Calculated properties

Within PBEsol, Sc2CrNi9 in P4/mmm (+0.5% uniaxial strain along [001]) is found to have an atomic volume of 11.6 A^3/atom.
titanium nitride bromide (TiNBr) in R-3m was studied in rev-vdW-DF2, where its atomic volume equals 16.2 A^3/atom. Experimentally, TiNBr (Pmmn) has a volume of 18.26 Å³/atom (diffraction).
HfRh₅ in Cmmm ((001)-plane biaxial strain: +0.5%) was studied in HSE06, where its atomic volume equals 14.6 A^3/atom.
AgPd₂Sr₂ in C2/c was studied in r2SCAN, where its atomic volume equals 24.4 A^3/atom.
Within PBEsol, InSiO3 in P-31m is found to have an atomic volume of 13.6 A^3/atom.
Within PET-OMAD-S (machine-learned potential), Ga₂MgPt₄Sc in Amm2 is found to have an atomic volume of 15.9 A^3/atom.
AgBaGa₆ in P4/mmm was studied in PBEsol, where its atomic volume equals 20.5 A^3/atom.
Al₄Co₂CuNi in Pmm2 was studied in MACE-MPA-0 (machine-learned potential), where its atomic volume equals 12.0 A^3/atom.
YTaBi2O8 in Immm was studied in SevenNet-0 (machine-learned potential), where its atomic volume equals 14.8 A^3/atom.
Within HSE06, Ca2LaNbO6 in C2/m is found to have an atomic volume of 14.2 A^3/atom.
Within WC, NaNbS₂ in P-6m2 is found to have an atomic volume of 17.7 A^3/atom. Measurements on NaNbS2 (P63/mmc) find a volume of 17.81 Å³/atom (diffraction).
Within HSEsol+SOC, CCo₃Ga in Pm-3m is found to have an atomic volume of 9.7 A^3/atom.